## ScRhPtIn [I4̄m2, no. 119]
r2SCAN meta-GGA results
ΔHf: -0.97 eV atom⁻¹

## Ag₂PtIn [P4/mmm, no. 123]
r2SCAN meta-GGA results
ΔHf: -0.22 eV atom⁻¹

## Ca₂ZnRhO₅ [Cmc2₁, no. 36]
r2SCAN meta-GGA results
ΔHf: -2.10 eV atom⁻¹

## Nb₂PdPt [Cmmm, no. 65]
r2SCAN meta-GGA results
ΔHf: -0.51 eV atom⁻¹

## Zr₂CuGe [P2₁/m, no. 11]
r2SCAN meta-GGA results
ΔHf: -0.58 eV atom⁻¹

## Ag₅ZnGa₂ [Pbam, no. 55]
r2SCAN meta-GGA results
ΔHf: 0.02 eV atom⁻¹

## Rh₅Pt₃ [Cmmm, no. 65]
r2SCAN meta-GGA results
ΔHf: -0.02 eV atom⁻¹

## K₆PbO₅ [I4mm, no. 107]
r2SCAN meta-GGA results
ΔHf: -1.31 eV atom⁻¹

## SeI₂Cl [P1, no. 1]
r²SCAN+rVV10 results
ΔHf: -0.11 eV atom⁻¹

## PdTeO₄ [C2/c, no. 15]
r2SCAN meta-GGA results
ΔHf: -0.65 eV atom⁻¹

## Cs₃NaZn₂F₉ [P3̄m1, no. 164]
r2SCAN meta-GGA results
ΔHf: -2.67 eV atom⁻¹

## SnV2Cl6 [C2/m]
r²SCAN+U+rVV10 results
ΔHf: -1.40 eV atom⁻¹

## MgInGaSn [F4̄3m, no. 216]
r2SCAN meta-GGA results
ΔHf: 0.07 eV atom⁻¹

## Ca₂CuAu₄Si₃ [P4̄m2, no. 115]
r2SCAN meta-GGA results
ΔHf: -0.48 eV atom⁻¹

## YMgIn₂ [P4/mmm, no. 123]
r2SCAN meta-GGA results
ΔHf: -0.52 eV atom⁻¹

## CaCo₂Ga₉ [P6/mmm, no. 191]
r2SCAN meta-GGA results
ΔHf: -0.28 eV atom⁻¹

## Cu₄Sn₇S₁₆ [R3m, no. 160]
r2SCAN meta-GGA results
ΔHf: -0.46 eV atom⁻¹

## Ac₂CdN₂Br₂ [C2/m, no. 12]
r²SCAN+rVV10 results
ΔHf: -1.55 eV atom⁻¹

## CdTcO4I [C2/m]
r2SCAN meta-GGA results
ΔHf: -1.32 eV atom⁻¹

## CsRb₂YI₆ [R3, no. 146]
r²SCAN+rVV10 results
ΔHf: -1.67 eV atom⁻¹

## Ti₂Ni₂AlBi [I4̄2d, no. 122]
r2SCAN meta-GGA results
ΔHf: -0.45 eV atom⁻¹

## ZrMn₄P₂ [P4₂/mnm, no. 136]
r2SCAN meta-GGA results
ΔHf: -0.69 eV atom⁻¹

## CrNi₃Cu [C2/c, no. 15]
r2SCAN meta-GGA results
ΔHf: 0.07 eV atom⁻¹

## TiVRhGa [F4̄3m, no. 216]
r2SCAN meta-GGA results
ΔHf: -0.71 eV atom⁻¹

## MgPt [P4/mmm, no. 123]
r2SCAN meta-GGA results
ΔHf: -0.89 eV atom⁻¹
observed: MgPt (P213): formation enthalpy -157 kJ/mol, or -0.816 eV per atom (give or take 0.022, at 298 K, by solution calorimetry)

## BaPtCuGa [R3m]
r2SCAN meta-GGA results
ΔHf: -0.61 eV atom⁻¹

## BaMgAu [P4/nmm]
r2SCAN meta-GGA results
ΔHf: -0.58 eV atom⁻¹

## K2CoAgH6 [P-3m1]
r2SCAN meta-GGA results
ΔHf: -0.21 eV atom⁻¹

## C₁₀H₁₆O₅ [P1̄, no. 2]
r²SCAN+rVV10 results
ΔHf: -0.45 eV atom⁻¹

## ScMnGe [P6̄2m, no. 189]
r2SCAN meta-GGA results
ΔHf: -0.68 eV atom⁻¹

## CoPd₃ [Pm3̄m, no. 221]
r2SCAN meta-GGA results
ΔHf: 0.01 eV atom⁻¹

## YRuGa₄ [P2₁/m, no. 11]
r2SCAN meta-GGA results
ΔHf: -0.51 eV atom⁻¹